Y2MoO6 (Aea2) (on the lattice of Bi2MoO6) was studied in GGA-PBEsol (remark: doubtful), where its electron effective mass m* equals 4.48 m_e.
C₈H₁₀N₂Se₆ (P1, no. 1) was studied in LDA (remark: doubtful: it includes the strain energy of another functional's geometry), where its formation energy equals 0.1 eV atom⁻¹.
Within MACE-MPA-0 (machine-learned potential), Cu2 Mg1 Se4 Si1 (Pmn2₁, no. 31) (+4.5% biaxial strain in the (010) plane) is found to have an E_strained − E_unstrained of 23.02 meV atom⁻¹ and an average in-plane stress (σxx + σyy)/2 (tensile > 0) of 3.578 GPa.
Br4 Li1 Y1 (P2/m, no. 10) was studied in TASK (remark: doubtful), where its electron effective mass m* equals 1.15 m_e.
Within SevenNet-0 (machine-learned potential), La2IrGe (P21/m) (remark: doubtful: it relaxed to a cell whose proportions differ from the given one's by over 8%) is found to have a bulk modulus B0 of 65 GPa.
Within PET-MAD-S 1.6+D3(BJ) (machine-learned potential), F6 Ra1 Sn1 (R-3, no. 148) is found to have a lowest optical-branch frequency at the BZ center (negative for an imaginary mode) of 82.40 cm^-1.
Within LDA, 1T-Lu2CCl2 (P-3m1) is found to have a reciprocal of the direction-averaged inverse hole effective mass of 0.864 m_e, a polycrystalline shear modulus in the Voigt-Reuss-Hill approximation of 28.31 GPa, an aggregate Young's modulus Y (VRH) of 71.00 GPa, a single-crystal elastic constant C11 of 171.8 GPa and a single-crystal elastic constant C12 of 38.56 GPa.
Fe1 H1 O1 Se1 (Pm, no. 6) was studied in PET-OMat-S (machine-learned potential) (remark: doubtful: it relaxed to a cell whose proportions differ from the given one's by over 8%), where its lowest optical-branch frequency at the BZ center (negative for an imaginary mode) equals 53.23 cm^-1.
CuNi2In (I-4m2) (on the lattice of PtNi2In) was studied in r²SCAN, where its average DOS within approximately ±0.2 eV of the Fermi level equals 0.612 states/eV per atom, its average Fermi velocity equals 4.785 10⁵ m/s and its highest spin magnetic moment among all atomic sites equals 0.000 μ_B.
Within SevenNet-0+D3(BJ) (machine-learned potential), RbCdCO₃H (P-6m2, no. 187) is found to have a formation energy of -1.2 eV atom⁻¹.
IrGe (Pnma) (at 6 GPa) was studied in r²SCAN, where its lattice parameter a equals 5.571 angstrom, its b lattice parameter equals 3.479 angstrom, its c-axis lattice parameter equals 6.264 angstrom, its density equals 14.49 g/cm3, its average nearest-neighbor distance ⟨dNN⟩ equals 2.471 angstrom and its minimum distance from Ge to its nearest neighbors equals 2.471 angstrom. Experimentally, IrGe (orthorhombic MnP-type, Pnma) has a = 5.605, b = 3.484, c = 6.296 Å (Pnma setting, single crystal X-ray diffraction, on the paper's own axes).
Within HSE06, Ac2 H4 O1 (R-3m, no. 166) is found to have a single-crystal elastic constant C33 of 133.2 GPa, a single-crystal elastic constant C44 of 32.12 GPa, a Voigt-Reuss-Hill Poisson ratio ν_VRH of 0.325, an aggregate compressional wave velocity VP of 3.915 km s⁻¹, a polycrystalline shear wave velocity of 1.995 km s⁻¹ and a Debye temperature (elastic) of 277.4 K.